1. monoclinic GaAlIn2S4 (space group #5): PET-OMat-S+D3(BJ) (machine-learned potential) V/N 23.2 Å3/atom
2. tetragonal InZnRh2 (space group #123): HSE12s V/N 14.7 Å3/atom
3. WZ aluminium arsenide, -1.2% uniaxial strain along [0001]: DFT-r2SCAN V/N 22.7 Å3/atom; vs lab value: unstrained AlAs (F-43m): volume = 22.67 Å³/atom (diffraction)
4. cubic Au3Ge (space group #221): rev-vdW-DF2 V/N 18.1 Å3/atom
5. Na2Rb2SSe (space group P4mm): DFT-r2SCAN V/N 32.6 Å3/atom
6. orthorhombic HfSn2SiO8 (space group #65): DFT-r2SCAN V/N 11.0 Å3/atom
7. monoclinic Zn2Cd3Se4Te (space group #8), at 6 GPa: Stillinger-Weber (force field) V/N 24.5 Å3/atom
8. trigonal Ga2Zn2CaBa (space group #164): PBEsol+D3(BJ) V/N 22.3 Å3/atom
9. trigonal ordered AlP0.5Sb0.5 (space group #156), +1.5% uniaxial strain along [11-20]: PET-OMat-S (machine-learned potential) V/N 25.4 Å3/atom
10. monoclinic ordered Sn0.25Ge0.375Si0.375 (space group #6): GFN1-xTB (tight binding) V/N 25.0 Å3/atom
11. orthorhombic Al2Ti5Mg (space group #65): MACE-MPA-0 (machine-learned potential) V/N 17.1 Å3/atom
12. monoclinic Ti2MoHfSi4 (space group #6): DFT-HSE06 V/N 14.9 Å3/atom